First-principles data

formula  space group  system  functional  remark  result  experimental value
palmierite-type Ba3Nb2O8  R-3m  -  HSE06@PBE  -  calculated band gap 6.15 eV  -
alpha-GeSe  Pnma  sheet, 1 layer  PBE0@PBE  -  electron affinity 2.85 eV  GeSe (Pnma): electron affinity 4.27 eV (ionisation energy less the band gap)
CoCu$_2$Ni  Pmm2  -  r²SCAN  -  density of states within about 0.4 eV of the Fermi level 0.793 states/eV per atom; spin polarisation near the Fermi level -54.03 %; largest spin moment on one atom 1.977 μB  -
krutaite (copper diselenide)  -  S-on-Se substitution, 12.5% S  GGA-PBE  -  density of states within about 0.4 eV of the Fermi level 0.579 states/eV per atom  -
SSeTi  R3m  -  PBE+D3(BJ)  -  lattice constant a 3.374 Å; lattice constant c 17.78 Å; density 4.516 g/cm³; mean distance to the nearest neighbour 2.465 Å; mean spacing of the layers 5.927 Å  -
GeSi2N4  P21/m  (010) surface, 4.4 Å film  PBE0@PBE  -  calculated smallest direct gap 2.788 eV  -
InGaAl3Sb5  Cm  -  GGA-PBEsol  -  electron effective mass 0.05 electron masses  -
beta-silicon nitride  -  O-on-N substitution (site 2 of 2), 1 in 16  SevenNet-0 (machine-learned potential)  -  substitution energy -0.96 eV  -
Hf2Ti2CN3  R-3m  (11-20) surface, 6.3 Å film  GGA-PBE  -  mean distance to the nearest neighbour 2.083 Å; distance between the film's outermost nuclei 4.739 Å; shortest distance between two atoms 1.997 Å  -
GePb  F$\bar{4}$3m  -  GGA-PBE  -  lattice constant a 6.444 Å; density 6.946 g/cm³; mean distance to the nearest neighbour 2.790 Å; shortest distance between two atoms 2.790 Å  -
Al$_2$NP  P3m1  Mg-on-Al substitution (4-fold site), under +1% of biaxial strain in the (0001) plane (on the ordered crystal's own axes), 1 in 18  GGA-PBEsol  doubtful: the moment doesn't fit the electron count, so bands are partly filled on this k-mesh  net spin moment of the cell 0.614 μB; largest spin moment on one atom 0.053 μB  -
HfTiC2  R-3m  neutral Ti-on-Hf antisite, 28-atom cell  revPBE  -  density of states within about 0.4 eV of the Fermi level 0.155 states/eV per atom  -